rhombohedral BiSbTe3 (R-3m), ordered R-3m structure with 0% unlike-atom pairs | PBE+D3(BJ) | mean atomic volume 32.5 Å³ per atom
tetragonal CoFe6Mn (P4/mmm), ordered P4/mmm structure with 0% unlike-atom pairs | GGA-PBEsol | net magnetization 2.06 Bohr magnetons per atom
rhombohedral BiTiSc2O6 (R3), (11-20)-plane biaxial strain: +2.4%, cell clamped out of plane | GGA-PBEsol | ⟨d_NN⟩ 2.053 Å | shortest Bi–X distance (X in the first shell) 2.293 Å | largest Bi–ligand distance in the first coordination shell 2.329 Å
orthorhombic PdHgSi2 (Cmcm) | optB88-vdW | mean atomic volume 18.5 Å³ per atom
In3Al2GaSe6, sheet, +1.5% biaxial strain in its plane | GLLB-SC | theoretical smallest direct gap 3.063 eV
trigonal W2S3Se (P3m1) | HSE | theoretical band gap 1.37 eV
tetragonal NbNO (I4_1md), +1% [110] uniaxial strain | GGA-PBEsol | mean atomic volume 13.0 Å³ per atom [experimental value: unstrained NbNO (P21/c): volume 10.65 Å³/atom (diffraction)]
orthorhombic Ta2ZrHfSi4 (Pmmm) | GGA-PBEsol | mean atomic volume 16.3 Å³ per atom
In2STe2, freestanding sheet | r²SCAN | D(E) averaged from about 0.2 eV below to about 0.2 eV above E_F 0.258 states/eV per atom
orthorhombic VZrSi2 (Pmc2_1) | GGA-PBE | enthalpy of formation -0.56 eV atom⁻¹
rhombohedral GaInPSb (R3m) | PW91 (remark: without LO-TO splitting) | highest Γ-point phonon frequency 319 cm⁻¹
trigonal AlGa3N3P (P3m1) | PET-MAD-S 1.6 (machine-learned potential) | mean atomic volume 13.0 Å³ per atom
cubic LaSi2 (lanthanum disilicide) (P4_132) | rSCAN | D(E) averaged from about 0.4 eV below to about 0.4 eV above E_F 0.669 states/eV per atom
trigonal ZnCdO2 (P3m1) | PBE+D3(BJ) | wavenumber of the lowest-lying optical phonon at the Brillouin zone centre (negative if imaginary) 60.18 cm⁻¹
Cu4SnAs10 (R3m) | MACE-MPA-0 (machine-learned potential) | mean atomic volume 22.9 Å³ per atom
CuInSn2P4 (I-4) | PET-OMAD-S (machine-learned potential) | elastic modulus C44 42.23 GPa
orthorhombic Co3Ir2 (Immm), biaxial ε_∥ = -2.25%, (001) plane | GGA-PBE | mean atomic volume 12.2 Å³ per atom
Mo2S3Te (P3m1), -1% uniaxial strain along [11-20] | rVV10 (remark: doubtful: the gap is so narrow that the bands may be inverted) | harmonic average of the effective mass of holes over crystal directions 1.055 m0
ZrTi (Pm-3m), at 15 GPa | PET-OMat-S (machine-learned potential) (remark: without LO-TO splitting) | highest Γ-point phonon frequency 247 cm⁻¹
tetragonal Ga3PSb2 (I-4m2) | SevenNet-0 (machine-learned potential) | mean atomic volume 26.4 Å³ per atom
monoclinic Bi2K3 (C2/c) | GGA-PBEsol (remark: doubtful) | D(E) averaged from about 0.2 eV below to about 0.2 eV above E_F 0.731 states/eV per atom
orthorhombic Pb2ZrTiO6 (PZT 50/50) (Pmm2), biaxial ε_∥ = +1.5%, (010) plane | GGA-PBEsol | energy difference ΔE with respect to the unstrained lattice 3.398 meV per atom | mean in-plane stress σ_∥ (positive = tensile) 2.581 GPa
rutile-type calcium bromide, +1% [110] uniaxial strain | MACE-MPA-0 (machine-learned potential) | mean atomic volume 34.9 Å³ per atom [experimental value: unstrained CaBr2 (Pnnm): volume 32.74 Å³/atom (diffraction)]
hexagonal MoWTe4 (P-6m2) | DFT-LDA (remark: without LO-TO splitting) | highest Γ-point phonon frequency 295 cm⁻¹